{"compound": "ordered In0.5Al0.5", "space_group": "Pm-3m", "system": "on the lattice of InSn", "method": "PBEsol", "remark": "without LO-TO splitting", "highest phonon wavenumber at q = 0 (without LO–TO splitting) [1/cm]": 100}
{"compound": "YNi2Si2", "space_group": "I4/mmm", "system": "on the lattice of YPd2Si2", "method": "PET-MAD-S 1.6 (machine-learned potential)", "remark": "without LO-TO splitting", "highest phonon wavenumber at q = 0 (without LO–TO splitting) [1/cm]": 301}
{"compound": "La2RuAlO6", "space_group": "P4/mmm", "method": "PBE", "remark": "without LO-TO splitting", "highest phonon wavenumber at q = 0 (without LO–TO splitting) [1/cm]": 770}
{"compound": "Ba2TiNbO6", "space_group": "P4/mmm", "method": "PET-OMat-S (machine-learned potential)", "remark": "without LO-TO splitting", "highest phonon wavenumber at q = 0 (without LO–TO splitting) [1/cm]": 541}
{"compound": "ordered W0.5Mo0.5O3", "space_group": "P4mm", "system": "+0.75% biaxial strain in the (001) plane", "method": "PET-MAD-S 1.6 (machine-learned potential)", "remark": "without LO-TO splitting", "highest phonon wavenumber at q = 0 (without LO–TO splitting) [1/cm]": 968}
{"compound": "hexagonal close-packed Pt", "system": "+4.5% biaxial strain in the (0001) plane", "method": "EAM (force field)", "remark": "without LO-TO splitting", "highest phonon wavenumber at q = 0 (without LO–TO splitting) [1/cm]": 142}
{"compound": "MgAgAs-type LuNiSb", "method": "r2SCAN", "remark": "without LO-TO splitting", "highest phonon wavenumber at q = 0 (without LO–TO splitting) [1/cm]": 189}
{"compound": "ordered In0.5Ga0.5N", "space_group": "R3m", "method": "revPBE+D3(BJ)", "remark": "without LO-TO splitting", "highest phonon wavenumber at q = 0 (without LO–TO splitting) [1/cm]": 640}
{"compound": "ordered V3Sn0.5Ge0.5", "space_group": "P-6m2", "method": "PET-OMAD-S (machine-learned potential)", "remark": "without LO-TO splitting", "highest phonon wavenumber at q = 0 (without LO–TO splitting) [1/cm]": 322}
{"compound": "HfAu3", "space_group": "R-3m", "method": "PET-OMat-S (machine-learned potential)", "remark": "without LO-TO splitting", "highest phonon wavenumber at q = 0 (without LO–TO splitting) [1/cm]": 133}
{"compound": "BiGaO2Te", "space_group": "I4mm", "method": "SevenNet-l3i5 (machine-learned potential)", "remark": "without LO-TO splitting", "highest phonon wavenumber at q = 0 (without LO–TO splitting) [1/cm]": 473}
{"compound": "ScTaO4", "space_group": "P-4m2", "method": "PBEsol", "remark": "without LO-TO splitting", "highest phonon wavenumber at q = 0 (without LO–TO splitting) [1/cm]": 682}
{"compound": "ordered Sc0.5Al0.5N", "space_group": "Pna2_1", "method": "PBEsol", "remark": "without LO-TO splitting", "highest phonon wavenumber at q = 0 (without LO–TO splitting) [1/cm]": 733}
{"compound": "NaMgHBr2", "space_group": "Pmmm", "method": "MACE-MPA-0 (machine-learned potential)", "remark": "without LO-TO splitting", "highest phonon wavenumber at q = 0 (without LO–TO splitting) [1/cm]": 1452}
{"compound": "cubic PbZrO3", "space_group": "Pm-3m", "system": "at 2 GPa", "method": "PET-OMat-S (machine-learned potential)", "remark": "without LO-TO splitting", "highest phonon wavenumber at q = 0 (without LO–TO splitting) [1/cm]": 534}
{"compound": "Mn3Si", "space_group": "Pm-3m", "method": "PBEsol", "remark": "without LO-TO splitting", "highest phonon wavenumber at q = 0 (without LO–TO splitting) [1/cm]": 376}
{"compound": "WSSe", "system": "sheet", "method": "Stillinger-Weber (force field)", "remark": "without LO-TO splitting", "highest phonon wavenumber at q = 0 (without LO–TO splitting) [1/cm]": 483}
{"compound": "rock-salt HfN", "system": "+0.75% biaxial strain in the (001) plane", "method": "PBE", "remark": "without LO-TO splitting", "highest phonon wavenumber at q = 0 (without LO–TO splitting) [1/cm]": 487}
{"compound": "cubic antiperovskite Ca3SnO", "system": "+1.5% biaxial strain in the (001) plane", "method": "optB86b-vdW", "remark": "without LO-TO splitting", "highest phonon wavenumber at q = 0 (without LO–TO splitting) [1/cm]": 318}
{"compound": "AgCuH2O2", "space_group": "P-4m2", "method": "MACE-MPA-0 (machine-learned potential)", "remark": "without LO-TO splitting", "highest phonon wavenumber at q = 0 (without LO–TO splitting) [1/cm]": 3484}
{"compound": "ZrPbSi3Ge5", "space_group": "P1", "method": "PET-OMat-S (machine-learned potential)", "remark": "without LO-TO splitting", "highest phonon wavenumber at q = 0 (without LO–TO splitting) [1/cm]": 357}
{"compound": "TiSi", "space_group": "Cmmm", "method": "PET-OMAD-S (machine-learned potential)", "remark": "without LO-TO splitting", "highest phonon wavenumber at q = 0 (without LO–TO splitting) [1/cm]": 367}
{"compound": "zinc-blende Si0.5Ge0.5", "system": "-1% biaxial strain in the (001) plane", "method": "r2SCAN", "remark": "without LO-TO splitting", "highest phonon wavenumber at q = 0 (without LO–TO splitting) [1/cm]": 421, "experiment": "Si0.5Ge0.5 (diamond-type random alloy, Fd-3m): highest zone-centre phonon = 490 cm⁻¹ (film, 300 K, Raman scattering)"}
{"compound": "B2NP", "space_group": "P-6m2", "system": "at 1 GPa", "method": "PBE+D3(BJ)", "remark": "without LO-TO splitting", "highest phonon wavenumber at q = 0 (without LO–TO splitting) [1/cm]": 1355}